Simulation summary

r2SCAN+U run on SrFeO3 [R-3m] finished: maximum magnetic moment on an individual atom = 3.61 Bohr magnetons, saturation magnetic polarisation Js = 0.49 T, absolute spin polarisation at the Fermi level = 100 %, magnetic energy difference ΔE = E_other − EFM (lowest-energy other order) = -17 meV per magnetic atom; vs measured: SrFeO3 (Pm-3m): ordered moment = 2.96 μB (for Fe, at 2 K, by neutron diffraction, on a single crystal), saturation moment per atom = 0.7 μB (in a saturating field, 4 K, pulsed-field magnetization along [111])
r2SCAN+U run on Ba2CoPtO6 [P-3m1] finished: maximum magnetic moment on an individual atom = 1.06 Bohr magnetons, saturation magnetic polarisation Js = 0.00 T, magnetic energy difference ΔE = E_other − EFM (lowest-energy other order) = -10 meV per magnetic atom
r2SCAN+rVV10 run on CoFeO3 [R-3] finished: maximum magnetic moment on an individual atom = 3.71 Bohr magnetons, saturation magnetic polarisation Js = 0.00 T, magnetic energy difference ΔE = E_other − EFM (lowest-energy other order) = -68 meV per magnetic atom
r2SCAN+U run on CrSbO3 [Pnma] finished: maximum magnetic moment on an individual atom = 2.45 Bohr magnetons, saturation magnetic polarisation Js = 0.00 T, magnetic energy difference ΔE = E_other − EFM (lowest-energy other order) = -4 meV per magnetic atom
r2SCAN+U run on FePO4·H2O [C2/c] finished: maximum magnetic moment on an individual atom = 3.99 Bohr magnetons, saturation magnetic polarisation Js = 0.00 T, magnetic energy difference ΔE = E_other − EFM (lowest-energy other order) = -22 meV per magnetic atom
r2SCAN+U run on VBr2 [P312] finished: maximum magnetic moment on an individual atom = 2.62 Bohr magnetons, saturation magnetic polarisation Js = 0.15 T, magnetic energy difference ΔE = E_other − EFM (lowest-energy other order) = -72 meV per magnetic atom
r2SCAN+U run on Na5Mn3O8 [P1] finished: maximum magnetic moment on an individual atom = 3.35 Bohr magnetons, saturation magnetic polarisation Js = 0.00 T, magnetic energy difference ΔE = E_other − EFM (lowest-energy other order) = -4 meV per magnetic atom
PBE run on KMoF4 [Immm] finished: maximum magnetic moment on an individual atom = 0.55 Bohr magnetons, saturation magnetic polarisation Js = 0.11 T
r2SCAN+U run on V2F5 [C2] (remark: the magnetic order is undecided) finished: maximum magnetic moment on an individual atom = 1.96 Bohr magnetons, saturation magnetic polarisation Js = 0.69 T, absolute spin polarisation at the Fermi level = 100 %, magnetic energy difference ΔE = E_other − EFM (lowest-energy other order) = 2.7 meV per magnetic atom
r2SCAN+rVV10 run on Tl4Mn3Se5 [Cm] finished: maximum magnetic moment on an individual atom = 4.16 Bohr magnetons, saturation magnetic polarisation Js = 0.00 T, magnetic energy difference ΔE = E_other − EFM (lowest-energy other order) = -210.5 meV per magnetic atom
PBE run on CeRh3B2 [P6/mmm] finished: maximum magnetic moment on an individual atom = 0.63 Bohr magnetons, saturation magnetic polarisation Js = 0.10 T, absolute spin polarisation at the Fermi level = 44 %, magnetic energy difference ΔE = E_other − EFM (lowest-energy other order) = 2 meV per magnetic atom; vs measured: ordered moment = 0.56 μB (for Ce, polarized neutron diffraction), saturation moment per atom = 0.07 μB (magnetization measurement)
HSE06 run on CoAlO(AsO4) [C2/c] finished: maximum magnetic moment on an individual atom = 2.62 Bohr magnetons, saturation magnetic polarisation Js = 0.00 T, magnetic energy difference ΔE = E_other − EFM (lowest-energy other order) = -2 meV per magnetic atom
r2SCAN+rVV10 run on SrEuSiO4 [P-3m1] (remark: the magnetic order is undecided) finished: maximum magnetic moment on an individual atom = 6.62 Bohr magnetons, saturation magnetic polarisation Js = 0.80 T, magnetic energy difference ΔE = E_other − EFM (lowest-energy other order) = 0.0 meV per magnetic atom
r2SCAN+U run on MoF3 [P63/mcm] finished: maximum magnetic moment on an individual atom = 1.76 Bohr magnetons, saturation magnetic polarisation Js = 0.00 T, magnetic energy difference ΔE = E_other − EFM (lowest-energy other order) = -33 meV per magnetic atom; vs measured: MoF3 (distorted ReO3 type, R-3c): ordered moment = 3 μB (for Mo)
r2SCAN+U run on Mg4FeO5 [R-3m] (remark: the magnetic order is undecided) finished: maximum magnetic moment on an individual atom = 3.49 Bohr magnetons, saturation magnetic polarisation Js = 0.49 T, magnetic energy difference ΔE = E_other − EFM (lowest-energy other order) = 0.0 meV per magnetic atom
r2SCAN+rVV10 run on AgTaCl7 [P21/m] (remark: the magnetic order is undecided) finished: maximum magnetic moment on an individual atom = 0.38 Bohr magnetons, saturation magnetic polarisation Js = 0.05 T, magnetic energy difference ΔE = E_other − EFM (lowest-energy other order) = 0.0 meV per magnetic atom
r²SCAN run on Ce3Ni2Ge2N3 [I4/mmm] finished: maximum magnetic moment on an individual atom = 0.80 Bohr magnetons, saturation magnetic polarisation Js = 0.00 T, absolute spin polarisation at the Fermi level = 0.0 %, magnetic energy difference ΔE = E_other − EFM (lowest-energy other order) = -9 meV per magnetic atom
r²SCAN run on Ba2PaTiO6 [Fm-3m] finished: maximum magnetic moment on an individual atom = 0.59 Bohr magnetons, saturation magnetic polarisation Js = 0.00 T
r2SCAN+U run on cubic Sr2NiWO6 finished: maximum magnetic moment on an individual atom = 1.71 Bohr magnetons, saturation magnetic polarisation Js = 0.00 T, magnetic energy difference ΔE = E_other − EFM (lowest-energy other order) = -15 meV per magnetic atom; vs measured: Sr2NiWO6 (I4/m): ordered moment = 1.9 μB (for Ni, give or take 0.2, at 1.5 K, by neutron diffraction, on a powder)
r²SCAN run on SrEuTe2 [R-3m] finished: maximum magnetic moment on an individual atom = 6.92 Bohr magnetons, saturation magnetic polarisation Js = 0.56 T, magnetic energy difference ΔE = E_other − EFM (lowest-energy other order) = 1 meV per magnetic atom
r²SCAN run on FeRu2Be3 [P63/mmc] finished: maximum magnetic moment on an individual atom = 2.29 Bohr magnetons, saturation magnetic polarisation Js = 0.00 T, absolute spin polarisation at the Fermi level = 0.0 %, magnetic energy difference ΔE = E_other − EFM (lowest-energy other order) = -138 meV per magnetic atom
r²SCAN run on NaMoSi2O6 [C2/c] finished: maximum magnetic moment on an individual atom = 1.67 Bohr magnetons, saturation magnetic polarisation Js = 0.31 T
r2SCAN+rVV10 run on MgTi2I6 [R-3m] (remark: the magnetic order is undecided) finished: maximum magnetic moment on an individual atom = 1.60 Bohr magnetons, saturation magnetic polarisation Js = 0.00 T
r²SCAN run on CeMgAl4C4 [P-3m1] finished: maximum magnetic moment on an individual atom = 0.09 Bohr magnetons, saturation magnetic polarisation Js = 0.01 T, absolute spin polarisation at the Fermi level = 59 %, magnetic energy difference ΔE = E_other − EFM (lowest-energy other order) = 0.0 meV per magnetic atom
r²SCAN run on ScV2Os [Fm-3m] finished: maximum magnetic moment on an individual atom = 1.44 Bohr magnetons, saturation magnetic polarisation Js = 0.56 T, absolute spin polarisation at the Fermi level = 52 %
r²SCAN run on Mn2SnBi [P-6m2] finished: maximum magnetic moment on an individual atom = 3.87 Bohr magnetons, saturation magnetic polarisation Js = 0.92 T, absolute spin polarisation at the Fermi level = 36 %, magnetic energy difference ΔE = E_other − EFM (lowest-energy other order) = 22.6 meV per magnetic atom
r²SCAN run on RbCuCl3 [C2/c] finished: maximum magnetic moment on an individual atom = 0.58 Bohr magnetons, saturation magnetic polarisation Js = 0.00 T, magnetic energy difference ΔE = E_other − EFM (lowest-energy other order) = -4 meV per magnetic atom
r²SCAN run on MnNb4N5 [R3m] finished: maximum magnetic moment on an individual atom = 3.43 Bohr magnetons, saturation magnetic polarisation Js = 0.00 T, absolute spin polarisation at the Fermi level = 0.0 %
r²SCAN run on Li2Fe(SO4)2 [C2] finished: maximum magnetic moment on an individual atom = 3.46 Bohr magnetons, saturation magnetic polarisation Js = 0.00 T, magnetic energy difference ΔE = E_other − EFM (lowest-energy other order) = -4.5 meV per magnetic atom; vs measured: Li2Fe(SO4)2 (P21/c): ordered moment = 3.23 μB (for Fe, 1.85 K, neutron powder diffraction)
r²SCAN run on CoB2 [P6/mmm] finished: maximum magnetic moment on an individual atom = 0.99 Bohr magnetons, saturation magnetic polarisation Js = 0.00 T, absolute spin polarisation at the Fermi level = 0.0 %, magnetic energy difference ΔE = E_other − EFM (lowest-energy other order) = -26 meV per magnetic atom
r²SCAN run on SrVNiAs2 [P4/nmm] finished: maximum magnetic moment on an individual atom = 1.51 Bohr magnetons, saturation magnetic polarisation Js = 0.00 T, absolute spin polarisation at the Fermi level = 0.0 %, magnetic energy difference ΔE = E_other − EFM (lowest-energy other order) = -118 meV per magnetic atom
PBE run on TiMnFe [Cmcm] finished: maximum magnetic moment on an individual atom = 0.93 Bohr magnetons, saturation magnetic polarisation Js = 0.00 T, absolute spin polarisation at the Fermi level = 0.0 %, magnetic energy difference ΔE = E_other − EFM (lowest-energy other order) = 0.0 meV per magnetic atom